DFT results

(110)-oriented MnZn surface in Pm-3m, 8.3 Å film / DFT (PBEsol) / density of states within about 0.2 eV of the Fermi level: 0.905 states/eV per atom / spin polarisation near the Fermi level: -60.35 % / largest spin moment on one atom: 3.329 μB
SnPtTeSSe2, neutral Sn-on-Te antisite in a sheet, 36-atom cell, from the pure elements / DFT (PBEsol) / formation energy: 0.93 eV
TiTaSi2 in P-6m2, (11-20) surface, 4.4 Å film / DFT (PBEsol) / work function: 3.59 eV
zinc-blende ZnS in F-43m, (110) surface, 15.2 Å film / hybrid DFT (HSE06) / calculated band gap: 3.60 eV; vs measured: bulk ZnS (sphalerite, F-43m): band gap = 3.6 eV (at Γ)
W3MoSi8 in Cmmm / PET-MAD-S 1.6 (machine-learned potential) / bulk modulus: 200 GPa
(010)-oriented TaVO5 surface in P2_1/m, 9.3 Å film / DFT (PBEsol) / surface energy: 0.71 J/m²
AlNbO4 in Cmc2_1 / DFT (r2SCAN) / formation energy: -2.86 eV per atom
Cu, neutral C_i center, 27-atom cell, from the pure elements / DFT (LDA) (remark: doubtful: it includes the strain energy of another functional's geometry) / formation energy: 2.40 eV
Ca4Zr4S11O in P1 / SevenNet-l3i5 (machine-learned potential) / shear modulus (Hill average): 30.61 GPa / Young's modulus (Hill average): 79.26 GPa / highest zone-centre vibration of the computed cell: 551.8 cm⁻¹ / energy of mixing from CaZrO3 and CaZrS3 in the Pnma structure: 36.33 meV/atom / Poisson's ratio (Hill average): 0.295 / longitudinal speed of sound in a polycrystal: 5.562 km/s
Ba2ZrNbO6 in P4/mmm, F_O center (next to 2 Nb), 1 in 24 / DFT (r2SCAN) / substitution energy: 0.69 eV
(100)-oriented Pt2GeSi surface in Pmma, 9.9 Å film / DFT (r2SCAN) / density of states within about 0.2 eV of the Fermi level: 0.140 states/eV per atom
YGa3 in P63/mmc, neutral Y vacancy, 24-atom cell, Ga-rich / AM05 (remark: doubtful: it includes the strain energy of another functional's geometry) / formation energy: 0.86 eV
PtNiCuAl2 in P3m1 / revPBE / calculated band gap: 0.00 eV
ZnTiO3 in C2/m / rigid-ion Morse (force field) / volume: 11.4 Å³ per atom
MgAl2 in Cmmm / DFT (r2SCAN) / lattice constant a: 4.146 Å / lattice constant b: 12.46 Å / lattice constant c: 4.126 Å
ScNbO4 in I-4m2 / DFT (r2SCAN) / volume: 13.2 Å³ per atom
(010)-oriented orthorhombic AgInS2 surface, 16.3 Å film / HSE06@PBE / calculated band gap: 1.93 eV; vs measured: bulk AgInS2 (Pna21): band gap = 2.01 eV (10 K, photoluminescence)
(10-10)-oriented K2PtF6 surface in P-3m1, 15.3 Å film / DFT (r2SCAN) / electron affinity: 3.41 eV
NaAlGe in P4/nmm / PET-MAD-S 1.6 (machine-learned potential) / formation energy: -0.26 eV per atom
monoclinic ZrO2 in P21/c, (001) surface, 8.0 Å film / rigid-ion Morse (force field) / surface energy: 2.51 J/m²; vs measured: ZrO2 (monoclinic, P21/c): mean surface energy = 1.9 J/m² (surface enthalpy, derived from experimental data)
VO2, (100) film, about 9 Å thick, with Se for the outermost O / DFT (PBEsol) / mean distance to the nearest neighbour: 1.925 Å / height between the outermost atoms: 10.21 Å / distance from a replaced site to the nearest atom of the rest of the film: 2.417 Å
InGa3TeSe3 in P3m1, Cd_In center, 1 in 4 / PBE+D3(BJ) / lattice constant a: 3.858 Å / lattice constant c: 16.54 Å / mean distance from the doped site to its 4 nearest neighbours: 2.753 Å / change in volume per atom: -1.157 %
Cd2AsI in R3m, neutral Cd_As center, 28-atom cell, from the pure elements / DFT (PBEsol) / formation energy: 1.63 eV
Nb6SiC2N3 in Amm2 / PET-MAD-S 1.6 (machine-learned potential) / bulk modulus: 241 GPa
Mg2Zn3O5 in Imm2, Ag_Mg center, 1 in 6 / DFT (r2SCAN) / lattice constant a: 3.261 Å / lattice constant b: 16.45 Å / lattice constant c: 4.478 Å / mean distance from the doped site to its 4 nearest neighbours: 2.204 Å / change in volume per atom: 1.739 %
Zr3GeSi2N8 in Pm / DFT (PBE) (remark: doubtful) / hole mass (harmonic mean over directions): 1.534 m_e
CuAsN2 in I-42d / MACE-MPA-0 (machine-learned potential) / formation energy: 0.42 eV per atom
InGaAs2 in P1, neutral In_Ga center (site 1 of 3), 24-atom cell, from the pure elements / DFT (LDA) (remark: doubtful: it includes the strain energy of another functional's geometry) / formation energy: 0.19 eV
Co2SbAsS2 in P21, (001) surface, 11.5 Å film / DFT (PBE) / mean distance to the nearest neighbour: 2.283 Å / distance between the film's outermost nuclei: 10.23 Å / shortest distance between two atoms: 2.147 Å
(100)-oriented InGaS2 surface in Pmn2_1, 3.8 Å film / WC / electron affinity: 4.47 eV
BiSbSeTe2 in C2/m, sheet, 1 layer / PBE+D3(BJ) / cleavage energy: 0.44 J/m²
YAu4Ag in F-43m, In_Au center, 1 in 16 / DFT (LDA) / density of states within about 0.4 eV of the Fermi level: 0.450 states/eV per atom